DFT results

| compound | symmetry | system | expt. | functional | cell volume per atom [Å³ per atom] |
|---|---|---|---|---|---|
| Pb4S2SeTe | P4mm, #99 | uniaxially strained by +3% along [100] | - | PET-OMAD-S (machine-learned potential) | 28.8 |
| Ag2Al7 | P-31m | - | - | PBEsol | 16.3 |
| ordered Ga0.75Al0.25N | R3m, #160 | - | - | GFN1-xTB (tight binding) | 12.8 |
| BaCaMo4O8 | Amm2, #38 | uniaxially strained by +3.6% along [001] | - | HSE06 | 11.9 |
| RbNaZn2P2 | P4mm | - | - | LDA | 21.2 |
| Mg2GeSe4 | Fd-3m, #227 | P = 3 GPa | - | BLYP | 23.6 |
| 3R-tungsten(IV) sulfide | - | under biaxial strain of -1.2% in the (0001) plane | unstrained WS2 (R3m): volume 17.74 Å³/atom (diffraction) | PET-MAD-S 1.6+D3(BJ) (machine-learned potential) | 17.5 |
| CuAlSn2O6 | R3, #146 | P = 8 GPa | - | r2SCAN | 10.4 |
| ordered Mg0.2Cd0.8S | R3m, #160 | under biaxial strain of -3.6% in the (11-20) plane | - | r2SCAN | 24.0 |
| GaAl2BN4 | I-42m, #121 | - | - | PBEsol | 9.4 |
| MgH2 | Fm-3m | - | MgH2 (P42/mnm): volume 10.27 Å³/atom (diffraction) | r2SCAN | 8.7 |
| YOBr (yttrium oxide bromide) | R-3m, #166 | - | - | rVV10 | 21.2 |